First-principles data

β-SbO2 by r²SCAN+rVV10 => E_form -1.57 eV/atom [experiment: Sb2O4 (phase not stated): formation enthalpy = -895.81 kJ/mol (298 K)]
As4 Ga2 In2 Te1 Zn1 (R3m, #160) by DFT-HSE06 => theoretical E_gap 0.50 eV
ScMnCo2 (Fm-3m) by DFT-r2SCAN => net magnetization 1.11 μB per atom
Al1 As4 Cd1 Ga1 Si1 (I-4, #82) by r²SCANh => volume 23.2 Å3/atom
Cd4 I1 P1 Te2 (Pmn2_1, #31) by r²SCAN+rVV10 => ρ 5.41 g/cm^3, energy above the lowest-energy combination of other phases 13 meV per atom, cohesive energy Ec 2.34 eV/atom
half-Heusler LuPtSb (F-43m, #216) by r²SCAN+rVV10 => net magnetization 0.00 μB per atom
Th3Sb4 (thorium antimonide) (I-43d, #220), temperature: 600, carriers: electrons, doping: 19 by DFT-r2SCAN => n-type power factor anisotropy at 600 K (AMSET, best-axis peak over worst-axis value at the same doping) 1.0, maximum n-type thermoelectric figure of merit at 600 K for an assumed κL 0.49, deformation potential constant E1 for electrons 3.2 eV, electronic contribution to the dielectric constant as entered in AMSET 26.1, static dielectric constant used in AMSET 36.4
Ba1 Ge1 Na1 Nb1 O6 (F-43m, #216), temperature: 300 by Boltzmann equation in PET-MAD, on a structure that the potential relaxed and DFT didn't => wave-like tunneling fraction of κL at 300 K from the Boltzmann transport equation with a machine learning potential 6.00 %, MLIP-BTE ratio of four-phonon to total scattering for heat-conducting modes at T = 300 K 11.0 %, mean free path above which phonons carry half of the heat at 300 K (Boltzmann transport, machine-learned potential) 11.2 nm, lattice thermal conductivity along the a axis at 300 K from the Boltzmann transport equation with a machine learning interatomic potential 9.12 W m-1 K-1, κL along b at 300 K (BTE, MLIP) 9.12 W m-1 K-1, c-axis lattice thermal conductivity at 300 K from the Boltzmann transport equation with a machine-learned potential 9.12 W m-1 K-1
RuOs3Si4 (Im-3m) by DFT-r2SCAN => shear elastic modulus 135 GPa, Young's modulus E 353 GPa
Ge1 Hg2 Se4 (Pc, #7) by r²SCAN+rVV10 => E_form -0.28 eV/atom
α-Ta5Si3 (I4/mcm), (102) surface by DFT-r2SCAN => workfunction 4.29 eV
Cu5Be2Si2BS10 (I-4) by DFT-HSE06 => theoretical E_gap 2.89 eV
CuBeAuSnTe4 (I-4) by HSE06+D3 => theoretical E_gap 0.64 eV
WTc4Si3 (tungsten technetium silicide) (I4/mcm, #140), (1 1 1) facet by DFT-r2SCAN => γ_surf 2.40 J m-2
Ga2 P1 Se1 (P6_3mc, #186) by r²SCAN+rVV10 => bulk modulus B0 47 GPa
Al1 Se1 Si1 (R-3m, #166) by DFT-HSE06 => theoretical minimum vertical gap between the valence and conduction bands 2.32 eV
In2S3 (indium sulfide) (Fddd, #70) by DFT-r2SCAN => volume 23.1 Å3/atom [experiment: In2S3 (R-3c): volume = 21.83 Å³/atom (diffraction)]
Ti-V-Ni compound TiV2Ni6 (Immm, #71) by DFT-r2SCAN => ρ 8.07 g/cm^3, energy above the lowest-energy combination of other phases 65 meV per atom, cohesive energy Ec 4.92 eV/atom, total DOS at the Fermi energy 0.69 per eV per atom
V2Mo2O11 (P1) by r²SCANh => E_form -2.22 eV/atom
Ba2AuP (barium gold phosphide) (Fm-3m, #225), ion: Ba, by: vacancy, directions: 1 by r²SCAN+rVV10 (on a learned potential's structures, which DFT didn't relax again where its forces were small, with any size correction from that potential's own relaxations) => Em(V_Ba) along the lowest-barrier path 0.64 eV
Li4In7AlGe4Sb4 (P2) by r²SCAN+rVV10 => ρ 5.27 g/cm^3, energy above the lowest-energy combination of other phases 26 meV per atom, cohesive energy Ec 3.06 eV/atom
Ti-Re-Al compound TiReAl2 (Fm-3m, #225) by DFT-r2SCAN => net magnetization 0.00 μB per atom
LiZn2Ge (lithium zinc germanide) (F-43m, #216) by DFT-r2SCAN => ρ 5.78 g/cm^3, cohesive energy Ec 2.13 eV/atom, total DOS at the Fermi energy 0.275 per eV per atom
As1 La1 P2 Si1 (Pna2_1, #33), temperature: 300 by DFT-r2SCAN => average lattice thermal conductivity κL at 300 K without isotope scattering (Boltzmann transport equation, r2SCAN) 4.23 W m-1 K-1, four-phonon (4ph) share of scattering among the phonons responsible for heat transport at 300 K from the Peierls–Boltzmann equation in r2SCAN 4.6 %, phonon mean-free-path at a normalised accumulated thermal conductivity of 0.5 at 300 K (Peierls–Boltzmann equation, r²SCAN) 27.8 nm